Calculated properties

Ba₂Cu₃LuO₆ (space group P4/mmm), +2% (110) biaxial strain; PBEsol; volume: 15 Å³/atom; vs measured: unstrained Ba2Cu3LuO6 (P4/mmm): volume 14.55 Å³/atom (diffraction)
BaSSb₂Ti₂ (space group P4/mmm); PET-OMat-S (machine-learned potential); polycrystalline shear modulus in the Voigt-Reuss-Hill approximation: 27.50 GPa; E_VRH: 71.20 GPa; stiffness matrix element C11: 147.9 GPa; stiffness matrix element C12: 24.95 GPa; stiffness matrix element C13: 31.98 GPa; stiffness matrix element C33: 71.92 GPa